| formula | symmetry | experiment | functional | volume [Å³ per atom] |
|---|---|---|---|---|
| SrCa3Zr16C12N8 | R-3m | - | r2SCAN | 13.3 |
| Ga₂ZnHf | No. 123 | - | r2SCAN | 16.2 |
| Zr4NiGe | I422 | - | PBEsol | 18.6 |
| Sc₅Te₈ | No. 12 | - | r2SCAN+rVV10 | 30.1 |
| Mg₂PI | No. 164 | - | HSE06 | 26.4 |
| zinc orthoarsenite | No. 55 | volume 15.58 Å³/atom (diffraction) | PBEsol | 15.7 |
| ordered Hf₀.₅Zr₀.₅O₂ | No. 14 | - | r2SCAN+rVV10 | 12.6 |
| Mo₂HfMnMg₂Sr₂Ba₄O₁₈ | No. 71 | - | r2SCAN+U | 13.0 |
| Nb₈LiO₉ | No. 47 | - | r2SCAN | 12.3 |
| Ru₄CdPb₃O₁₄ | No. 166 | - | r2SCAN+U | 12.2 |
| NaBa2AgTe2F2 | P-4m2 | - | HSE06 | 26.3 |
| Ni2Cu | Pmmn | - | r2SCAN | 10.8 |
| V₃P | No. 86 | - | r2SCAN | 12.7 |
| Al₁₂Ru₄Zr₃ | No. 194 | - | r2SCAN | 15.8 |
| WIrNiO₆ | No. 35 | - | r2SCAN | 10.7 |
| NiAl3V4O16 | P1 | - | r2SCAN+U | 11.8 |
| AlIn₂Sb₃ | No. 136 | - | r2SCAN+rVV10 | 34.5 |
| TaNa₃P₂ | No. 72 | - | r2SCAN+rVV10 | 22.4 |
| KNaCaY2ZrSb2TeBr2 | P4/nmm | - | LDA | 27.4 |
| Al₂ScB₄ | No. 166 | - | r2SCAN | 10.3 |
| Na2SO4 | Fddd | Na2SO4 (Cmcm): volume 12.57 Å³/atom (diffraction) | r2SCAN | 12.3 |
| AlGaO₃ | No. 11 | - | r2SCAN | 9.9 |
| CoTi₂ | No. 227 | - | PBEsol | 14.2 |
| ThAl₂CaO₆ | No. 155 | - | r2SCAN | 10.4 |
| K₂SeCl₄ | No. 139 | - | r2SCAN+rVV10 | 28.7 |
| Cs10LaIr9O30 | R-3m | - | r2SCAN | 17.8 |
| H₆Si₂C₂O₃ | No. 150 | - | HSE06+D3 | 12.5 |
| La₆O₁₀ | No. 12 | - | r2SCAN | 16.3 |
| Al₂BiSbO₆ | No. 83 | - | r2SCAN | 12.5 |
| AuNb₃ | No. 123 | AuNb3 (Pm-3n): volume 17.66 Å³/atom (diffraction) | r2SCAN | 17.8 |
| ordered In₀.₂₅Al₀.₇₅Sb | No. 156 | - | r2SCAN | 30.8 |
| Co₄KP₃ | No. 123 | - | r2SCAN | 15.0 |